Simulation summary

## Y3Mn3Te8 in R-3m
GGA-PBE results
heat of formation: -0.77 eV per atom

## Li3PS4 in Cmc21
HSE results
calculated E$_{gap}$: 3.82 eV

## lambda-Ta2O5 in Pbam
r²SCAN results
heat of formation: -3.07 eV per atom
expt.: Ta2O5 (phase not stated): formation enthalpy -2060 kJ/mol, or -3.05 eV/atom

## Ti$_{2}$B$_{2}$N in R$\bar{3}$m
GGA-PBE results
magnetic moment: 0.00 Bohr magnetons per atom

## chalcopyrite MnGeAs$_{2}$
GGA-PBE results
maximum atomic magnetic moment μ$_{max}$: 3.72 μB
saturation magnetization: 0.00 T
min(E$_{non}$-FM) − E$_{FM}$: -173 meV per magnetic atom

## IrP2 in P21/c
r2SCAN+rVV10 results
shear modulus G: 145 GPa
Young's modulus E: 356 GPa

## V in Im-3m, no spin
r²SCAN results
average volume per atom: 13.3 A^3/atom
expt.: V (Im-3m): volume 13.94 Å³/atom (diffraction)

## BaSnS$_{3}$ in Pnma
GGA-PBE results
heat of formation: -1.12 eV per atom

## TiMoCN in R3m
r²SCAN results
mass per unit volume: 7.05 g/cm3
decomposition energy (negative if stable): 219 meV atom⁻¹
E$_{coh}$: 6.51 eV per atom
D(E$_{F}$): 0.37 per eV per atom

## ordered CuIn$_{0.5}$Ga$_{0.5}$Se$_{2}$ in I$\bar{4}$
HSEsol results
magnetic moment: 0.00 Bohr magnetons per atom

## SrSiN$_{2}$ in Fd$\bar{3}$m
r2SCAN+rVV10 results
average volume per atom: 14.5 A^3/atom
expt.: SrSiN2 (P21/c): volume 13.71 Å³/atom (150 K, diffraction)

## ScTiSi in P4/nmm
GGA-PBE results
magnetic moment: 0.00 Bohr magnetons per atom

## Ba$_{4}$MnOS$_{4}$ in P4/nmm
r²SCAN results
heat of formation: -2.24 eV per atom

## CrWN$_{2}$ in Cmcm
r²SCAN results
shear modulus G: 123.9 GPa
Young's modulus E: 323 GPa

## PuNi$_{4}$Cd in F$\bar{4}$3m, element: H
r²SCAN results
average binding energy per inserted H atom: 0.10 eV

## MoSb$_{2}$O$_{6}$ in Fmm2
r2SCANh results
calculated smallest direct gap: 3.24 eV
bandgap calculated with spin–orbit coupling (SOC): 3.10 eV
mass per unit volume: 5.56 g/cm3
decomposition energy (negative if stable): 8 meV atom⁻¹